{"compound": "CuPt-ordered Ga2PAs", "space_group": "R3m", "method": "r²SCAN", "energy relative to the P3m1 order with 17% unlike pairs [meV/atom]": 0.159}
{"compound": "monoclinic Pt1 S4 Sn1", "space_group": "P2/m", "system": "-1% (100) biaxial strain", "method": "PBE+D3(BJ)", "volume [Å³ per atom]": 19.9}
{"compound": "orthorhombic Hf1 O4 Ti1", "space_group": "Cmmm", "system": "in the GeHfO4 lattice", "method": "GW (G0W0 from PBEsol)", "computed band gap [eV]": 3.91, "experiment": "Hf1 O4 Ti1 (orthorhombic, Pbcn): optical gap 3.42 eV (nanostructure, nanocrystalline sputtered film, allowed indirect transition, optical transmission)"}
{"compound": "trigonal tellurium", "system": "-0.75% strain applied along the [11-20] axis", "method": "GGA-PBEsol", "mean transverse strain [%]": 0.202}
{"compound": "monoclinic Al3 As6 B2 Ga1", "space_group": "Cm", "system": "under biaxial strain of -1.5% in the (001) plane, other dimensions fixed", "method": "DFT-LDA", "hole mass (harmonic mean over directions) [m_e]": 0.218}
{"compound": "HgCd7S6Se2", "space_group": "Cm", "method": "SevenNet-l3i5+D3(BJ) (machine-learned potential)", "formation energy [eV per atom]": -0.59}
{"compound": "tetragonal calcium titanium sulfide (CaTiS3)", "space_group": "P4mm", "method": "GGA-PBE", "volume [Å³ per atom]": 24.1}
{"compound": "orthorhombic Mg1 O4 Zn3", "space_group": "Pmm2", "method": "PET-OMat-S (machine-learned potential)", "remark": "without LO-TO splitting", "highest zone-center phonon [cm⁻¹]": 532}
{"compound": "SD-Li2PNO2", "system": "under biaxial strain of +3% in the (010) plane, other dimensions fixed", "method": "r²SCAN", "energy relative to the unstrained cell [meV/atom]": 12.23, "mean in-plane stress, positive in tension [GPa]": 6.443}
{"compound": "Ti2N2O", "space_group": "Cmc21", "system": "+1.5% uniaxial strain along [100]", "method": "DFT-LDA", "computed band gap [eV]": 2.12}
{"compound": "B2NP", "space_group": "R3m", "system": "+1.6% uniaxial strain along [0001]", "method": "GGA-PBEsol", "mean transverse strain [%]": -0.243}
{"compound": "rhombohedral Al5 N6 Sc1", "space_group": "R3", "method": "GGA-PBE", "remark": "doubtful", "hole mass (harmonic mean over directions) [m_e]": 0.773}
{"compound": "trigonal B6 P1 Sb5", "space_group": "P3m1", "method": "TPSS", "remark": "doubtful", "electron effective mass [electron masses]": 0.36}
{"compound": "delafossite copper indium oxide", "space_group": "R-3m", "system": "-0.5% (10-10) biaxial strain", "method": "GGA-PBEsol", "volume [Å³ per atom]": 13.6, "experiment": "unstrained CuInO2 (R-3m): volume 13.60 Å³/atom (diffraction)"}
{"compound": "MgFe3Se4", "space_group": "P-4m2", "system": "no spin", "method": "PW91", "density of states within about 0.4 eV of the Fermi level [states/eV per atom]": 1.039}
{"compound": "Mg10ZnPb", "space_group": "P-62m", "system": "+1.5% biaxial strain in the (0001) plane, other dimensions held", "method": "GGA-PBEsol", "density of states within about 0.4 eV of the Fermi level [states/eV per atom]": 0.390, "energy relative to the unstrained cell [meV/atom]": 2.532, "mean in-plane stress, positive in tension [GPa]": 1.250}
{"compound": "hexagonal Hf1 Mo1 N2", "space_group": "P-6", "method": "GGA-PBE", "formation energy [eV per atom]": -1.12}
{"compound": "monoclinic Pt1 Te4 V1", "space_group": "P2/m", "method": "PBE+D3(BJ)", "formation energy [eV per atom]": -0.28}
{"compound": "orthorhombic Al4 Lu1 Ni1", "space_group": "Cmcm", "method": "GGA-PBE", "computed gap between filled and empty bands at the mesh's k-points, which can be wider than the band gap (0 if under 0.1 eV) [eV]": 0.00}
{"compound": "KFeZr2O6", "space_group": "Amm2", "method": "GGA-PBEsol", "remark": "not the ground state", "lattice constant a [Å]": 8.151, "lattice constant b [Å]": 5.674, "lattice constant c [Å]": 6.035, "density [g/cm³]": 4.442, "mean distance to the nearest neighbour [Å]": 2.066}
{"compound": "trigonal La3 O6 Y1", "space_group": "P3m1", "system": "-0.5% (0001) biaxial strain", "method": "GGA-PBE", "remark": "doubtful", "hole mass (harmonic mean over directions) [m_e]": 2.494}
{"compound": "hexagonal zinc silicon nitride (ZnSiN2)", "space_group": "P-6m2", "method": "rev-vdW-DF2", "density of states within about 0.2 eV of the Fermi level [states/eV per atom]": 0.403}
{"compound": "tetragonal Li2 Pb1 Sn1 Te4", "space_group": "I-4", "method": "PET-OMAD-S (machine-learned potential)", "lowest optical phonon at the zone centre (negative if imaginary) [cm⁻¹]": 20.90}
{"compound": "orthorhombic Ca1 I1 P1 Sr1", "space_group": "Pmm2", "method": "GW (G0W0 from PBE)", "computed band gap [eV]": 1.76}
{"compound": "tetragonal Ag3 Au1 Cl4", "space_group": "I4/mmm", "method": "PET-OMat-S (machine-learned potential)", "volume [Å³ per atom]": 22.2}
{"compound": "rhombohedral Ga1 In1 N2", "space_group": "R3m", "method": "MACE-MPA-0 (machine-learned potential)", "remark": "without LO-TO splitting", "highest zone-center phonon [cm⁻¹]": 636}
{"compound": "trigonal Al1 B1 N3 Sc1", "space_group": "P3m1", "method": "PBE0", "computed band gap [eV]": 2.19}
{"compound": "orthorhombic Al2 In1", "space_group": "Cmcm", "method": "WC", "density of states within about 0.2 eV of the Fermi level [states/eV per atom]": 0.421}
{"compound": "ZrO2", "space_group": "Pca21", "system": "-1.6% uniaxial strain along [001]", "method": "r²SCAN0", "computed smallest direct gap [eV]": 6.803, "experiment": "unstrained ZrO2 (monoclinic, P21/c): smallest direct gap 5.3 eV (electron energy loss spectroscopy)"}
{"compound": "orthorhombic Al2 As1 N1", "space_group": "Pmn2_1", "method": "MACE-MPA-0 (machine-learned potential)", "remark": "doubtful: it relaxed to a cell whose proportions differ from the given one's by over 8%", "volume [Å³ per atom]": 15.6}
{"compound": "trigonal C4 Si2 Ta3 Ti3", "space_group": "P3m1", "method": "GGA-PBEsol", "volume [Å³ per atom]": 12.2}
{"compound": "TaWMoP3", "space_group": "P-6", "method": "PET-OMAD-S (machine-learned potential)", "shear modulus (Hill average) [GPa]": 114.4, "Young's modulus (Hill average) [GPa]": 292.1, "elastic constant C11 [GPa]": 293.8, "elastic constant C12 [GPa]": 132.3, "elastic constant C13 [GPa]": 186.9, "elastic constant C33 [GPa]": 428.1}